kalininite (zinc thiochromite) by HSEsol => V/N 17 A^3/atom; vs experimental value: volume = 17.72 Å³/atom (diffraction)
CsCl-type LuIr by SCAN => ΔEf -1.1 eV atom⁻¹; vs experimental value: formation enthalpy = -171 kJ/mol (298 K, high temperature calorimetry)